crystal, space group, system, method, remark, ionization energy [eV], measured
Mg2SSe, R-3m, "(11-20) surface, 7.5 Å film", RPBE, -, 5.1, -
Ta2PdN3Br3, No. 8, "2D slab, 1L", r²SCAN+rVV10, doubtful, 6.4, -
lead dibromide, -, "Pb-site Sb in a sheet, x_Sb = 25%", HSE, -, 5.9, -
Mo3Se2S4, -, "neutral antisite S on the Se sublattice in a sheet, 36-atom simulation cell", vdW-DF2, doubtful, 5.9, -
Ge2SSe, No. 26, "2D slab, 1L", HSE06@PBE, -, 4.9, "Ge2SSe (alloy, Pnma): ionisation energy 5.6 eV (XPS)"
(11-20) AlAuLi2As2 surface, No. 160, 8.5-Å-thick slab, r²SCAN+D3(BJ), -, 4.2, -
BiSbTe3, No. 160, "2D slab, 1L", r²SCAN+rVV10, doubtful, 5.3, -
wurtzite MgTe, P63mc, "(11-20) surface, 6.8 Å film", GGA-PBEsol, -, 5.8, -
(11-20) LiAg2Cl2Br surface, No. 156, 7.7-Å-thick slab, HSE, -, 7.1, -
(010) yttrium trifluoride surface, No. 62, 3.5-Å-thick slab, GGA-PBE, -, 9.1, -
ferruccite (sodium fluoborate), No. 63, "(001) facet, 6.9-Å-thick slab", GGA-PBEsol, -, 9.2, -
stishovite (silicon dioxide), -, "(100) facet, 4.2-Å-thick slab", GGA-PBE, -, 9.1, SiO2 (amorphous): ionisation energy 9.4 eV
WSSe, -, "2D slab, -1% in-plane biaxial strain", r²SCAN+rVV10, doubtful, 5.3, -
2H epsilon-gallium(II) selenide, -, "2D slab, 1L", HSE06@PBE, -, 6.3, GaSe (P-6m2): ionisation energy 5.4 eV (ultraviolet photoemission in ultrahigh vacuum)
PbSrCl4, -, "slab cut parallel to the (11-20) plane, thickness ≈ 8 Å, indexed as {110} in the underlying cubic cell, Ge substituted for the outermost Pb", r²SCAN, -, 6.7, -
zinc-blende BP, F-43m, "(110) surface, 14.4 Å film", GGA-PBE, -, 5.3, -
BiSbSe2I2, Pmc21, "sheet, 1 layer", LDA, -, 5.9, -
(010) hafnium orthosilicate surface, No. 65, 13.1-Å-thick slab, rSCAN, -, 7.6, -
(110) zinc-blende gallium(III) phosphide surface, -, 13.5-Å-thick slab, GGA-PBEsol, -, 5.3, "ionisation energy 5.98 eV (single crystal, (110) face, 1x1 surface)"
(111) cubic cadmium(II) fluoride surface, -, 15.8-Å-thick slab, GGA-PBE, -, 8.3, "CdF2 (Fm-3m): ionisation energy 11.7 eV (photoemission threshold, Ar-sputtered and annealed surface, UPS)"
(100) magnesium metasilicate surface, No. 12, 12.6-Å-thick slab, GGA-PBE, -, 7.7, -
(11-20) InGaSb2 surface, No. 156, 6.8-Å-thick slab, GGA-PBE, -, 4.9, -
(010) Ga2GeSiO7 surface, No. 8, 4.1-Å-thick slab, GGA-PBE, -, 6.2, -
(010) Cd5SeTe4 surface, No. 160, 6.9-Å-thick slab, GGA-PBE, -, 5.4, -